Simulation summary

1. Na5Al3F14 (P4/mnc): LDA unit-cell parameter a 6.841 Å, c-axis lattice parameter 10.176 Å [lab value: a = 7.02, c = 10.38 Å (K7_5)]
2. B2 NiGa (Pm-3m): r²SCAN0 unit-cell parameter a 2.858 Å [lab value: a = 2.879 Å (β, CsCl type)]
3. Pb2(VO)3(SeO3)5 (Pnma, no. 62): r²SCAN+D3 unit-cell parameter a 16.773 Å, unit-cell edge length b 10.698 Å, c-axis lattice parameter 9.005 Å [lab value: a = 17.013, b = 10.71, c = 9.059 Å (293 K, diffraction, on the paper's own axes)]
4. CsSnI3 (Pnma, no. 62): LDA (remark: it relaxed far from the starting structure) unit-cell parameter a 8.756 Å, unit-cell edge length b 12.075 Å, c-axis lattice parameter 8.019 Å [lab value: a = 10.35, b = 4.763, c = 17.684 Å (300 K, X-ray diffraction, on the paper's own axes)]
5. Ni2TiAl (Fm-3m, no. 225): vdW-DF3-opt2 unit-cell parameter a 5.857 Å [lab value: a = 5.87 Å (Cu2AlMn type (L21))]
6. BaHgS2 (Pmc2_1, no. 26): rev-vdW-DF2 unit-cell parameter a 4.222 Å, unit-cell edge length b 14.387 Å, c-axis lattice parameter 7.337 Å [lab value: a = 4.217, b = 14.409, c = 7.335 Å (296 K, diffraction, on the paper's own axes)]
7. β-Ga2Se3 (Cc): optB86b-vdW unit-cell parameter a 6.717 Å, unit-cell edge length b 11.740 Å, c-axis lattice parameter 6.703 Å, interaxial angle β 108.85 ° [lab value: a = 6.661, b = 11.652, c = 6.649 Å (X-ray powder diffraction, on the paper's own axes)]
8. Li2MoO3(TeO3) (P2_1/c, no. 14): vdW-DF3-opt2 unit-cell parameter a 5.358 Å, unit-cell edge length b 13.056 Å, c-axis lattice parameter 8.421 Å, interaxial angle β 124.92 °
9. α-FeP4: r²SCAN+D4 unit-cell parameter a 4.598 Å, unit-cell edge length b 13.593 Å, c-axis lattice parameter 6.970 Å, interaxial angle β 101.56 °
10. CdMoTeO6 (P-421m): HSE06 unit-cell parameter a 5.272 Å, c-axis lattice parameter 9.353 Å [lab value: a = 5.284 Å (tetragonal)]
11. K3B6O10Cl (R3m, no. 160): r²SCAN0 unit-cell parameter a 10.021 Å, c-axis lattice parameter 8.831 Å [lab value: a = 10.062, c = 8.836 Å (X-ray diffraction)]
12. rutile RuO2: r²SCAN0 unit-cell parameter a 4.480 Å, c-axis lattice parameter 3.097 Å [lab value: a = 4.51, c = 3.11 Å (tetragonal)]
13. hexagonal LaBr3: RPBE (remark: it relaxed far from the starting structure) unit-cell parameter a 11.997 Å, c-axis lattice parameter 4.077 Å [lab value: a = 7.965, c = 4.512 Å]
14. TaPt3 (P2_1/m, no. 11): BLYP unit-cell parameter a 5.012 Å, unit-cell edge length b 5.691 Å, c-axis lattice parameter 9.549 Å, interaxial angle β 100.60 °
15. CdI2-type TiCl2: optB88-vdW unit-cell parameter a 3.420 Å, c-axis lattice parameter 6.076 Å [lab value: a = 3.56, c = 5.88 Å (CdI2 type (C6))]
16. seligmannite PbCuAsS3: revPBE unit-cell parameter a 7.743 Å, unit-cell edge length b 8.389 Å, c-axis lattice parameter 9.320 Å [lab value: a = 7.636, b = 8.081, c = 8.747 Å (diffraction, on the paper's own axes)]
17. filled skutterudite CeFe4P12 (Im-3, no. 204): PBE+D3 unit-cell parameter a 7.698 Å [lab value: a = 7.792 Å (filled skutterudite, X-ray diffraction)]
18. TlSe-type TlInSe2: revTPSS unit-cell parameter a 8.043 Å, c-axis lattice parameter 6.850 Å [lab value: a = 8.075 Å]
19. K3YF6 (P2_1/c, no. 14): vdW-DF2 unit-cell parameter a 6.387 Å, unit-cell edge length b 6.668 Å, c-axis lattice parameter 10.980 Å, interaxial angle β 124.21 ° [lab value: a = 6.338, b = 6.543 Å (single crystal, single-crystal X-ray diffraction, on the paper's own axes)]
20. Mo5Ge3 (P6_3/mcm, no. 193): PBE+D3 unit-cell parameter a 7.380 Å, c-axis lattice parameter 5.087 Å
21. fluorite-type CoSi2 (Fm-3m, no. 225): LAK unit-cell parameter a 5.350 Å [lab value: a = 5.356 Å (CaF2 structure, 298 K)]
22. perovskite BaZrS3 (Pnma): HSEsol unit-cell parameter a 7.056 Å, unit-cell edge length b 9.911 Å, c-axis lattice parameter 6.944 Å [lab value: a = 7.053, b = 9.973 Å (orthorhombic distorted perovskite (GdFeO3 type), powder, Pnma setting, X-ray diffraction, on the paper's own axes)]
23. CoGa3 (P42/mnm): PBE unit-cell parameter a 6.266 Å, c-axis lattice parameter 6.481 Å [lab value: a = 6.23, c = 6.431 Å]
24. Be4B (P4/nmm, no. 129): BLYP unit-cell parameter a 3.360 Å, c-axis lattice parameter 7.002 Å [lab value: a = 3.365, c = 7.05 Å (tetragonal)]
25. L12 Pd3Sn (Pm-3m, no. 221): revPBE unit-cell parameter a 4.064 Å [lab value: a = 3.968 Å (297 K, X-ray diffraction)]
26. Cs2ZnSn3Se8 (P2_12_12_1, no. 19): MS2 unit-cell parameter a 7.905 Å, unit-cell edge length b 13.094 Å, c-axis lattice parameter 18.656 Å [lab value: a = 7.815, b = 12.653, c = 18.375 Å (293 K, diffraction, on the paper's own axes)]
27. FeB-type MnB (Pnma, no. 62): PBE unit-cell parameter a 5.439 Å, c-axis lattice parameter 4.110 Å [lab value: a = 5.58, b = 2.98, c = 4.15 Å (room-temperature XRD, on the paper's own axes)]
28. Na2ZnGe2Se6 (I4/mcm): vdW-DF3-opt2 unit-cell parameter a 7.746 Å, c-axis lattice parameter 18.817 Å [lab value: a = 7.757, c = 18.734 Å (293 K, diffraction)]
29. grossite (CaAl4O7): BLYP unit-cell parameter a 13.014 Å, unit-cell edge length b 8.998 Å, c-axis lattice parameter 5.534 Å, interaxial angle β 105.60 ° [lab value: a = 12.894, b = 8.89, c = 5.449 Å (powder, X-ray diffraction, on the paper's own axes)]
30. beta-Ag2Te (P21/c): PBEsol unit-cell parameter a 7.843 Å, unit-cell edge length b 4.401 Å, c-axis lattice parameter 8.998 Å, interaxial angle β 122.53 ° [lab value: a = 8.162, b = 4.467, c = 8.973 Å (monoclinic beta phase, P21/c setting, on the paper's own axes)]
31. CeTe3 (Cmcm, no. 63): RPBE (remark: it relaxed far from the starting structure) unit-cell parameter a 4.444 Å, unit-cell edge length b 30.458 Å, c-axis lattice parameter 4.489 Å [lab value: b = 26.02 Å (single crystal, X-ray diffraction, on the paper's own axes)]
32. rock-salt EuSe (Fm-3m): r²SCANh unit-cell parameter a 6.177 Å [lab value: a = 6.191 Å]